compound	space group	system	measured	functional	remark	result
TaAu3S3Te	R3m	-	-	MACE-MPA-0 (machine-learned potential)	-	G_VRH 8.43 GPa; Young's modulus (Voigt–Reuss–Hill average) 22.12 GPa; c11 32.04 GPa; c12 10.71 GPa; c13 15.78 GPa; c33 26.96 GPa
Cu2Se	Pn-3m	-	Cu2Se (F-43m): volume 16.60 Å³/atom (diffraction)	DFT-PBEsol	-	average volume per atom 22.9 Å^3/atom
Sr4GeSeBr2	P2/m	-	-	PET-OMAD-S (machine-learned potential)	-	average volume per atom 32.4 Å^3/atom
PbCdCu2Te4	I-42m	-	-	AM05	-	calculated bandgap energy 0.00 eV
SrGe2Sb2	R-3m	-	-	MACE-MPA-0 (machine-learned potential)	without LO-TO splitting	highest-frequency Γ mode without LO–TO splitting 157 1/cm
Mo5CrTa6	Immm	-	-	BEEF-vdW	-	near-Fermi-level density of states (DOS, window half-width ≈ 0.4 eV) 0.843 states/eV per atom
ZrSrTeO6	P312	at 6 GPa	-	HLE17	-	median energy of optical transitions 9.863 eV
Mg2LaWO6	R3	-	-	DFT-r2SCAN	-	average volume per atom 11.7 Å^3/atom